Simulation summary

We ran GGA-PBEsol on YGaAl2N4 (No. 156) (remark: doubtful: the cell is unstable against strain in DFT) and found that its elastic tensor component C11 is 272.1 GPa, its elastic tensor component C12 is 96.69 GPa, its elastic tensor component C13 is 103.3 GPa, its elastic tensor component C33 is 292.2 GPa and its elastic tensor component C44 is -23.66 GPa.
We ran optB86b-vdW on Pb (No. 229) (remark: doubtful: the cell is unstable against strain in DFT) and found that its elastic tensor component C11 is 28.38 GPa, its elastic tensor component C12 is 50.78 GPa and its elastic tensor component C44 is 19.68 GPa.
When Hg3Bi2 (Pn-3m) is calculated with SevenNet-0 (machine-learned potential), the elastic tensor component C11 is 26.17 GPa, the elastic tensor component C12 is 21.30 GPa and the elastic tensor component C44 is -0.94 GPa.
When NaScTe2 (No. 140) is calculated with GGA-PBEsol (remark: doubtful: the cell is unstable against strain in DFT), the elastic tensor component C11 is 19.66 GPa, the elastic tensor component C12 is 25.57 GPa, the elastic tensor component C13 is 9.42 GPa, the elastic tensor component C33 is 77.79 GPa and the elastic tensor component C44 is -7.01 GPa.
We ran SevenNet-l3i5 (machine-learned potential) on IrNiSi (F-43m) (remark: doubtful: the cell is unstable against strain in DFT) and found that its elastic tensor component C11 is 249.5 GPa, its elastic tensor component C12 is 252.2 GPa and its elastic tensor component C44 is -6.01 GPa.
When Ag2P (No. 191) is calculated with GGA-PBE (remark: doubtful: the cell is unstable against strain in DFT), the elastic tensor component C11 is 100.5 GPa, the elastic tensor component C12 is 117.1 GPa, the elastic tensor component C13 is 45.38 GPa, the elastic tensor component C33 is 179.5 GPa and the elastic tensor component C44 is -7.61 GPa.
We ran PBE+D3 on LiAlI4 (P-4m2) (remark: doubtful: it relaxed to a cell whose proportions differ from the given one's by over 8%) and found that its elastic tensor component C11 is 11.86 GPa, its elastic tensor component C12 is 41.00 GPa, its elastic tensor component C13 is 19.61 GPa, its elastic tensor component C33 is 19.56 GPa and its elastic tensor component C44 is 6.19 GPa.
We ran MACE-MPA-0 (machine-learned potential) on FePtNi2 (No. 216) and found that its elastic tensor component C11 is 154.2 GPa, its elastic tensor component C12 is 227.9 GPa and its elastic tensor component C44 is 112.5 GPa.
When RuIrSi4 (No. 166) is calculated with MACE-MPA-0 (machine-learned potential), the elastic tensor component C11 is 214.8 GPa, the elastic tensor component C12 is 167.6 GPa, the elastic tensor component C13 is 154.4 GPa, the elastic tensor component C33 is 214.4 GPa and the elastic tensor component C44 is 6.98 GPa.
We ran MACE-MPA-0 (machine-learned potential) on Zr2N (No. 136) and found that its elastic tensor component C11 is 159.7 GPa, its elastic tensor component C12 is 255.9 GPa, its elastic tensor component C13 is 104.5 GPa, its elastic tensor component C33 is 301.3 GPa and its elastic tensor component C44 is 93.12 GPa.
When LaScO3 (No. 156) is calculated with SevenNet-l3i5 (machine-learned potential) (remark: doubtful: the cell is unstable against strain in DFT), the elastic tensor component C11 is 162.5 GPa, the elastic tensor component C12 is 129.5 GPa, the elastic tensor component C13 is 56.48 GPa, the elastic tensor component C33 is 100.3 GPa and the elastic tensor component C44 is 48.12 GPa.
When InB4N5 (No. 160) is calculated with SevenNet-0 (machine-learned potential) (remark: doubtful: it relaxed to a cell whose proportions differ from the given one's by over 8%), the elastic tensor component C11 is 441.6 GPa, the elastic tensor component C12 is 130.9 GPa, the elastic tensor component C13 is 198.4 GPa, the elastic tensor component C33 is 620.7 GPa and the elastic tensor component C44 is -108.3 GPa.
We ran PET-OMat-S (machine-learned potential) on CaCdGeSe3 (No. 174) and found that its elastic tensor component C11 is 59.94 GPa, its elastic tensor component C12 is 47.33 GPa, its elastic tensor component C13 is 14.47 GPa, its elastic tensor component C33 is 85.75 GPa and its elastic tensor component C44 is -3.09 GPa.
We ran PET-MAD-S 1.6 (machine-learned potential) on CdSnS2 (I4/mcm) and found that its elastic tensor component C11 is 15.18 GPa, its elastic tensor component C12 is 1.33 GPa, its elastic tensor component C13 is 3.94 GPa, its elastic tensor component C33 is 60.74 GPa and its elastic tensor component C44 is 1.40 GPa.
When Sc2O2S (No. 139) is calculated with GGA-PBE (remark: doubtful: the cell is unstable against strain in DFT), the elastic tensor component C11 is 233.9 GPa, the elastic tensor component C12 is 59.22 GPa, the elastic tensor component C13 is 36.29 GPa, the elastic tensor component C33 is 190.8 GPa and the elastic tensor component C44 is -13.91 GPa.
We ran GGA-PBEsol on TiO2 (No. 225) (on the lattice of HfO2) and found that its elastic tensor component C11 is 400.2 GPa, its elastic tensor component C12 is -15.37 GPa, its elastic tensor component C44 is -1.43 GPa, its shear modulus (VRH average) is 42.52 GPa and its modulus of elasticity (Hill average) is 114.6 GPa. When unstrained TiO2 (phase not stated) is measured, the Young's modulus is 283 GPa (298 K, isotropic average from single-crystal elastic constants). When unstrained TiO2 (rutile, P42/mnm) is measured, the shear modulus is 109.48 GPa (single crystal, 298 K, Hill average from single-crystal constants, Brillouin scattering).
We ran MACE-MPA-0 (machine-learned potential) on AuPdGa2 (No. 225) and found that its elastic tensor component C11 is 95.13 GPa, its elastic tensor component C12 is 96.47 GPa and its elastic tensor component C44 is 1.33 GPa.
We ran MACE-MPA-0 (machine-learned potential) on CuBiO2 (No. 166) and found that its elastic tensor component C11 is 89.19 GPa, its elastic tensor component C12 is 202.8 GPa, its elastic tensor component C13 is 76.52 GPa, its elastic tensor component C33 is 76.65 GPa and its elastic tensor component C44 is -69.95 GPa.
When δ-TiH2 (No. 225) is calculated with GGA-PBEsol (remark: doubtful: the cell is unstable against strain in DFT), the elastic tensor component C11 is 127.3 GPa, the elastic tensor component C12 is 163.4 GPa and the elastic tensor component C44 is -14.04 GPa.
We ran PET-OMat-S (machine-learned potential) on Cs2Cd3N2S (No. 191) and found that its elastic tensor component C11 is 52.32 GPa, its elastic tensor component C12 is 54.55 GPa, its elastic tensor component C13 is 3.52 GPa, its elastic tensor component C33 is 17.61 GPa and its elastic tensor component C44 is 0.10 GPa.
When HgZnAsI (No. 156) is calculated with PBE+D3(BJ) (remark: doubtful), the elastic tensor component C11 is 63.22 GPa, the elastic tensor component C12 is 36.10 GPa, the elastic tensor component C13 is 13.75 GPa, the elastic tensor component C33 is 68.18 GPa and the elastic tensor component C44 is 0.12 GPa.
We ran GGA-PBEsol on ordered PbZr0.5Ti0.5O3 (No. 225) (remark: doubtful: the cell is unstable against strain in DFT) and found that its elastic tensor component C11 is 321.2 GPa, its elastic tensor component C12 is 109.7 GPa and its elastic tensor component C44 is -8.81 GPa.
When Al3Ge2 (No. 127) is calculated with GGA-PBE (remark: doubtful: the cell is unstable against strain in DFT), the elastic tensor component C11 is 33.02 GPa, the elastic tensor component C12 is 146.2 GPa, the elastic tensor component C13 is 24.70 GPa, the elastic tensor component C33 is 153.8 GPa and the elastic tensor component C44 is 8.68 GPa.
We ran rVV10 on SnZnO2 (No. 99) and found that its elastic tensor component C11 is 92.12 GPa, its elastic tensor component C12 is 85.74 GPa, its elastic tensor component C13 is 12.37 GPa, its elastic tensor component C33 is 20.37 GPa and its elastic tensor component C44 is -3.75 GPa.
When MgHgZnO3 (No. 156) is calculated with SevenNet-l3i5 (machine-learned potential), the elastic tensor component C11 is 213.8 GPa, the elastic tensor component C12 is 123.5 GPa, the elastic tensor component C13 is 105.5 GPa, the elastic tensor component C33 is 259.3 GPa and the elastic tensor component C44 is -361.7 GPa.
We ran DFT-LDA on Li2O (No. 224) (remark: doubtful: the cell is unstable against strain in DFT) and found that its elastic tensor component C11 is 51.03 GPa, its elastic tensor component C12 is 62.71 GPa and its elastic tensor component C44 is 32.76 GPa.
We ran rev-vdW-DF2 on CdGeO2 (No. 99) (remark: doubtful: the cell is unstable against strain in DFT) and found that its elastic tensor component C11 is -33.35 GPa, its elastic tensor component C12 is 150.4 GPa, its elastic tensor component C13 is 29.15 GPa, its elastic tensor component C33 is 28.14 GPa and its elastic tensor component C44 is -37.01 GPa.
When AgIn (Pm-3m) is calculated with PET-OMAD-S (machine-learned potential), the elastic tensor component C11 is 54.35 GPa, the elastic tensor component C12 is 69.34 GPa and the elastic tensor component C44 is 0.38 GPa.
When FeMn2SnO6 (No. 146) is calculated with MACE-MPA-0 (machine-learned potential) (remark: not the ground state), the elastic tensor component C11 is 226.6 GPa, the elastic tensor component C12 is 158.4 GPa, the elastic tensor component C13 is 106.2 GPa, the elastic tensor component C33 is 228.8 GPa and the elastic tensor component C44 is 12.56 GPa.
We ran GGA-PBE on Cu2O (No. 224) (remark: doubtful) and found that its elastic tensor component C11 is 122.8 GPa, its elastic tensor component C12 is 104.8 GPa, its Poisson's ratio (Voigt–Reuss–Hill average) is 0.465 and its longitudinal acoustic velocity (polycrystalline average) is 4.523 km s⁻¹. Experimentally, it has a C11 of 116.5 GPa (pulse-echo), a C12 of 105 GPa (cuprite, simple cubic, quoted earlier experiment), a Poisson's ratio of 0.453 (Cu2O type, 293 K, Hill average from single-crystal elastic constants, ultrasonic pulse) and a longitudinal speed of sound of 4.5 km/s (single crystal).
When HfSiC2 (R3m) is calculated with GGA-PBE (remark: doubtful: the cell is unstable against strain in DFT), the elastic tensor component C11 is 288.1 GPa, the elastic tensor component C12 is 87.47 GPa, the elastic tensor component C13 is 92.01 GPa, the elastic tensor component C33 is 362.6 GPa and the elastic tensor component C44 is -1.84 GPa.
We ran PET-OMAD-S (machine-learned potential) on In2O (No. 224) and found that its elastic tensor component C11 is 75.57 GPa, its elastic tensor component C12 is 48.73 GPa and its elastic tensor component C44 is -27.31 GPa.